{"formula": "Si6B7P7H36", "sg": "C2", "xc": "DD-r²SCANH", "calculated band gap [eV]": 9.24}
{"formula": "LiBa2BiO", "sg": "P4/mmm", "xc": "r²SCAN+rVV10", "remark": "without spin-orbit coupling", "calculated band gap [eV]": 0.00}
{"formula": "orthorhombic lanthanum titanium trioxide", "sg": "Pnma", "xc": "HSE06", "calculated band gap [eV]": 1.91, "experimental value": "band gap = 0.1 eV (300 K, optical conductivity)"}
{"formula": "FeTiAsSe2", "sg": "P63/mmc", "xc": "r²SCAN+rVV10", "calculated band gap [eV]": 0.00}